crystal & symmetry & system & method & remark & result & measured \\
\hline
orthorhombic FePtPd & Imm2 & fixed FePtNi cell & PBE & - & mean distance to the nearest neighbour 2.601 Å; mean distance from the Pd site to its 12 nearest neighbours 2.645 Å & - \\
rhombohedral ScAlO$_{3}$ & R3 & ordered, space group R3, 50% unlike pairs & SevenNet-0 (machine-learned potential) & - & transverse speed of sound in a polycrystal 4.823 km/s; elastic Debye temperature 737.2 K & ScAlO3 (Pnma): transverse speed of sound 4.86 km/s (polycrystal, bulk density 4.15 g/cm3) \\
trigonal Li$_{2}$BiGaO$_{4}$ & P$\bar{3}$m1 & - & r²SCAN & doubtful & hole mass (harmonic mean over directions) 2.067 m_e & - \\
ZnGeCl$_{6}$ & - & ultrathin sheet & PBEsol & without LO-TO splitting & highest zone-center phonon frequency 345 cm-1 & - \\
orthorhombic GdCu$_{3}$In$_{3}$ & Pmmn & - & PBE+U & - & formation energy -0.19 eV/atom & - \\
rhombohedral Pb$_{2}$TeS & R$\bar{3}$m & ε$_{biax}$ = +3% in the (0001) plane & PBEsol & - & energy relative to the unstrained cell 11.26 meV/atom; mean in-plane stress, positive in tension 2.014 GPa & - \\
WC-type NbN & - & ε$_{biax}$ = +1.5% in the (0001) plane & PBEsol & - & strain normal to the (0001) plane -0.522 % & - \\
rhombohedral CsGeCl$_{3}$ & R3m & +1.5% (0001) biaxial strain, out-of-plane dimension fixed & GW (G₀W₀@LDA) & - & computed band gap 3.97 eV & - \\
tetragonal La$_{2}$VAlO$_{6}$ & P4/mmm & - & PBE & - & net magnetic moment 0.19 μB/atom & - \\
monoclinic Hf$_{3}$Zr$_{3}$Ti$_{2}$O$_{16}$ & C2 & - & PBE & - & formation energy -3.32 eV/atom & - \\
tetragonal Sr$_{6}$N$_{2}$PSb & P4/mmm & - & PBEsol & without LO-TO splitting & highest zone-center phonon frequency 433 cm-1 & - \\
NaNiO2 & Cmcm & spins alternating (010) planes & PBEsol & - & volume 9.8 Å³/atom & NaNiO2 (C2/m): volume 9.98 Å³/atom (diffraction) \\
wurtzite InP & P6$_{3}$mc & ε_[0001] = -1%, uniaxial & GW (G₀W₀@PBE) & - & computed band gap 1.22 eV & InP (P63mc): band gap 1.42 eV (nanostructure, 300 K, photoluminescence) \\
trigonal MoZr$_{2}$N$_{3}$ & P$\bar{3}$m1 & - & PBE & - & computed band gap 0.00 eV & - \\
orthorhombic TaWN$_{2}$ & Imm2 & ε$_{biax}$ = +1.5% in the (001) plane & LAK & - & density of states within about 0.2 eV of the Fermi level 0.350 states/eV per atom; mean Fermi velocity 5.267 10⁵ m/s & - \\
MgGeN2 & P3m1 & - & PBEsol & doubtful: the gap is so narrow that the bands may be inverted & mean electron effective mass 0.12 m_e & - \\
tetragonal AgTa$_{2}$Sb$_{3}$ & P$\bar{4}$m2 & - & PET-OMat-S (machine-learned potential) & - & bulk modulus 119 GPa & - \\
TiSTe & - & ultrathin sheet, uniaxially strained in-plane by -1.5%, normal to a shortest lattice vector & revPBE & - & work function 4.96 eV & - \\
trigonal CaMn$_{2}$P$_{2}$ & P$\bar{3}$m1 & NSP calculation & PBE & - & density of states within about 0.4 eV of the Fermi level 1.113 states/eV per atom & - \\
orthorhombic In$_{2}$AlPAs$_{2}$ & Imm2 & under +4.5% shear between [010] and [001] & rev-vdW-DF2 & - & energy relative to the unstrained cell 6.729 meV/atom; shear stress 1.820 GPa & - \\
trigonal Ge$_{3}$Si & P3m1 & under +3.6% shear between [1$\bar{1}$00] and [0001] & MS2 & - & computed smallest direct gap 0.382 eV & - \\
tetragonal La$_{2}$MgO$_{4}$ & I4/mmm & - & PBEsol & - & density 6.048 g/cm³; mean distance to the nearest neighbour 2.231 Å; lattice constant a 4.053 Å; lattice constant c 12.23 Å; mean distance from the Mg site to its 4 nearest neighbours 2.027 Å & - \\
hexagonal Li$_{3}$P & - & ε$_{biax}$ = -0.5% in the (11$\bar{2}$0) plane & PBE & - & lattice constant a 4.231 Å; lattice constant c 7.546 Å; density 1.466 g/cm³; mean distance to the nearest neighbour 2.474 Å; shortest distance from Li to its first shell of neighbours 2.442 Å; longest distance from Li to its first shell of neighbours 2.759 Å & unstrained Li3P (Na3As type, P63/mmc): a = 4.26, c = 7.58 Å; unstrained Li3P (hexagonal, P63/mmc): density 1.43 g/cm³ \\
cubic C & Fd$\bar{3}$m & ε$_{biax}$ = -2% in the (001) plane & CHGNet 0.3.0 (machine-learned potential) & - & energy relative to the unstrained cell 8.417 meV/atom; mean in-plane stress, positive in tension -12.33 GPa & - \\
tetragonal Sn & I4/mmm & - & PET-OMAD-S (machine-learned potential) & - & elastic constant C44 12.69 GPa; Poisson's ratio (Hill average) 0.340; Vickers hardness (empirical estimate) 2.016 GPa; longitudinal speed of sound in a polycrystal 3.211 km/s; transverse speed of sound in a polycrystal 1.581 km/s; elastic Debye temperature 158.8 K & Sn (I41/amd): transverse speed of sound 1.67 km/s (298 K); Sn (body-centred tetragonal, I41/amd): Vickers hardness 5.2 kgf/mm²; Sn (tetragonal, I41/amd): Poisson's ratio 0.33 (298 K); Sn (white, I41/amd): longitudinal speed of sound 3.3 km/s (298 K); Sn (β, white, I41/amd): Debye temperature 196 K (0 K) \\
ScInSe2Te & R3m & - & PBEsol & doubtful: it includes the strain energy of another functional's geometry & formation energy -0.89 eV/atom & - \\
trigonal Si$_{3}$H & P$\bar{3}$m1 & ε$_{biax}$ = -1% in the (0001) plane & rev-vdW-DF2 & - & lattice constant a 3.814 Å; lattice constant c 11.33 Å; density 1.983 g/cm³; mean distance to the nearest neighbour 1.923 Å; shortest distance from Si to its first shell of neighbours 1.504 Å; longest distance from Si to its first shell of neighbours 2.371 Å & - \\
cubic PO$_{2}$ & Fm$\bar{3}$m & - & PBEsol & - & density 3.981 g/cm³; mean distance to the nearest neighbour 2.043 Å; lattice constant a 4.719 Å; mean distance from the P site to its 8 nearest neighbours 2.043 Å & PO2 (phase not stated): density 2.54 g/cm³ (single crystal, 296 K) \\
monoclinic ScYAl$_{4}$N$_{6}$ & Cm & - & PET-OMat-S (machine-learned potential) & - & bulk modulus 167 GPa & - \\
monoclinic SnSi$_{2}$ & C2/m & - & PBE & - & volume 25.0 Å³/atom & - \\
orthorhombic Al$_{2}$SnO$_{5}$ & Cmcm & ε$_{biax}$ = +0.8% in the (001) plane & rigid-ion Morse (force field) & - & volume 10.9 Å³/atom & - \\
rhombohedral Hf$_{3}$PtS$_{8}$ & R$\bar{3}$m & - & HSE06 & - & computed band gap 1.29 eV & - \\